Q: What does rVV10 give for Bi4TeSe5 in Cm?
A: The volume is 31.0 Å³ per atom.

Task: estimate the r²SCAN result for tetragonal sodium hydrosulfide in I4/m (-1.2% biaxial strain in the (001) plane).
Answer: volume 17.0 Å³ per atom

Q: What does PBEsol give for cubic TiPd7 in Fm-3m (-1.5% biaxial strain in the (001) plane)?
A: The volume is 14.4 Å³ per atom.

Q: What does PBEsol give for tetragonal AgTl4AlSe8 in P-42m?
A: The volume is 28.2 Å³ per atom.

Task: estimate the TM result for tetragonal MnFePt2 in I-4m2.
Answer: volume 13.8 Å³ per atom

Task: estimate the HSE06 result for monoclinic Pb4Se2TeS in Cm.
Answer: volume 29.9 Å³ per atom

Task: estimate the r²SCAN+D3(BJ) result for BNbO4 in F-43m (+2% biaxial strain in the (001) plane).
Answer: volume 18.4 Å³ per atom
Experimentally, unstrained BNbO4 (I41/amd) has a volume of 8.81 Å³/atom (diffraction).

Task: estimate the HSE12s result for orthorhombic CaCdCu4O6 in Pmm2 (-1.5% biaxial strain in the (100) plane).
Answer: volume 11.7 Å³ per atom

Q: What does PET-OMat-S (machine-learned potential) give for monoclinic Be2Si2P3Sb in C2?
A: The volume is 18.6 Å³ per atom.

Q: What does PET-MAD-S 1.6 (machine-learned potential) give for tetragonal Ta2Ru in I4/mmm?
A: The volume is 16.5 Å³ per atom.

Task: estimate the PBEsol result for rhombohedral Ca2Rh3Ni in R-3m (+1% uniaxial strain along [1-100]).
Answer: volume 16.6 Å³ per atom

Q: What does PET-MAD-S 1.6 (machine-learned potential) give for orthorhombic platinum monogermanide?
A: The volume is 16.4 Å³ per atom.
In experiments on it, the volume is 16.14 Å³/atom (diffraction).

Q: What does HSE06 give for rhombohedral YAgOSe in R-3m?
A: The volume is 18.6 Å³ per atom.

Task: estimate the LDA result for LaWN3 in Pmc21.
Answer: volume 12.5 Å³ per atom

Task: estimate the MACE-MPA-0 (machine-learned potential) result for cubic aluminum monoselenide in Fm-3m.
Answer: volume 20.3 Å³ per atom

Task: estimate the r²SCAN result for tetragonal LaRhGe3 in I4mm.
Answer: volume 19.9 Å³ per atom